Calculated properties

We ran r2SCAN on Th₂Rh₂In (space group P4/mbm) and found that its volume is 23 Å3/atom.

When LaGaGe (space group I4₁md) is calculated with r2SCAN, the volume is 23 Å3/atom.

We ran PBEsol on Zr₂Bi (space group I4/mmm) and found that its volume is 23 Å3/atom.

When BaTiN₂ (space group P4/nmm) is calculated with r2SCAN, the volume is 16 Å3/atom.

When BaRu2P2 (space group I4/mmm) is calculated with PBE, the volume is 20 Å3/atom.

When CsAuH₂ (space group P4/mmm) is calculated with r2SCAN, the volume is 23 Å3/atom.

Experiment gives PbSeO3 (P21/m) a volume of 15.93 Å³/atom (diffraction). We ran vdW-DF3-opt2 on lead(II) selenite (space group P2₁/m) and found that its volume is 16 Å3/atom.

Experimentally, RbFeO2 (Pbca) has a volume of 16.86 Å³/atom (298 K, diffraction). When rubidium ferrite (space group Fd3̄m) is calculated with r²SCAN+U, the volume is 19 Å3/atom.

When Ti7N8 (space group Fm-3m) is calculated with r2SCAN, the volume is 10 Å3/atom.

We ran r2SCAN on Cr2AsP (space group Pmma) and found that its volume is 16 Å3/atom.

When Pd₈P (space group I4/mmm) is calculated with r2SCAN, the volume is 15 Å3/atom.

In the lab, GeF2 (P212121) shows a volume of 16.73 Å³/atom (diffraction). When germanium(II) fluoride (space group P2₁2₁2₁) is calculated with r²SCAN+rVV10, the volume is 15 Å3/atom.

In the lab, Na2SnTeO6 (P21/c) shows a volume of 11.35 Å³/atom (diffraction). We ran r2SCAN on Na₂SnTeO₆ (space group P6₃22) and found that its volume is 13 Å3/atom.

We ran r²SCAN+rVV10 on gallium(I) chloride (space group Cmcm) and found that its volume is 24 Å3/atom.

We ran r²SCAN+rVV10 on TlSnF₇ (space group P2₁) and found that its volume is 14 Å3/atom.

When PrZrGe (space group I4/mmm) is calculated with r2SCAN, the volume is 25 Å3/atom.